First-principles data

rhombohedral praseodymium orthoaluminate (space group R-3c) was studied in rVV10, where its rigidity modulus μ of the isotropic aggregate equals 115 GPa, its Young's modulus of a randomly oriented polycrystal equals 285 GPa, its isotropic transverse contraction ratio equals 0.244, its elastic constant C11 equals 341 GPa, its elastic constant C12 equals 121 GPa and its elastic constant C13 equals 89.3 GPa.
rhombohedral cadmium dichloride (space group R-3m) was studied in rVV10, where its formation energy per atom equals -1.28 eV per atom. Measurements on CdCl2 (R-3m) find a formation enthalpy of -93.6 kcal/mol (CdCl2 type, 298 K).
cubic Co3Al2Si3O12 (space group Ia-3d) was studied in DFT-PBEsol, where its average volume per atom equals 9.3 Å^3/atom. Measurements on it find a volume of 9.40 Å³/atom (diffraction).
Within HSEsol, monoclinic NiP2 (space group C2/c) is found to have an average volume per atom of 14.2 Å^3/atom. When it is measured, the volume is 14.59 Å³/atom (diffraction).
Within PET-OMat (a learned potential that was trained on PBE), at its own relaxed structure and not DFT's, hauerite (manganese disulphide) is found to have a formation energy per atom of -0.29 eV per atom. As measured, it has a formation enthalpy of -223.8 kJ/mol (hauerite, 298 K).
Within r2SCAN+D4, wurtz-stannite Cu2MgSiS4 is found to have a formation energy per atom of -0.86 eV per atom.
Within r2SCAN, Reuss's bound at 300 K, fluorite-type AuGa2 is found to have a K_0 of 80 GPa.
hcp thulium (space group P6_3/mmc) was studied in rVV10, where its average volume per atom equals 30.3 Å^3/atom. When it is measured, the volume is 30.10 Å³/atom (diffraction).
Within r2SCAN+rVV10, sillenite Bi12TiO20 is found to have a K_0 of 68 GPa.
Within r2SCAN+D4, cubic barium difluoride (space group Fm-3m) is found to have an average volume per atom of 19.7 Å^3/atom. In experiments on it, the volume is 19.86 Å³/atom (diffraction).
Within revPBE+D3, tetragonal ScAg2 (space group I4/mmm) is found to have an average volume per atom of 17.8 Å^3/atom.
copper(II) aluminate spinel was studied in DFT (LDA), where its unit-cell parameter a equals 7.992 angstrom. Experimentally, it has a = 8.086 Å (partly inverse spinel, inversion parameter 0.20).
bixbyite yttrium sesquioxide was studied in DFT-r2SCAN, where its elastic constant C33 equals 223 GPa, its elastic constant C44 equals 74.6 GPa and its elastic constant C66 equals 74.6 GPa. Experiment gives it a C44 of 74.6 GPa (single crystal, 295 K, Brillouin spectroscopy).
delafossite LaCuO2 (space group R-3m) was studied in r2SCAN+D4, where its highest Γ-point phonon frequency including LO-TO splitting equals 705 1/cm.
Within DFT-PBEsol, o-LuFeO3 is found to have an average volume per atom of 10.7 Å^3/atom. When it is measured, the volume is 10.94 Å³/atom (diffraction).
HgSb4S8 (space group C2/c) was studied in DFT-PBEsol, where its static relative permittivity equals 87.9. Measurements on HgSb4S8 (C2/c) find a static permittivity of 27 (livingstonite, in the basal plane, 295 K, at microwave frequency).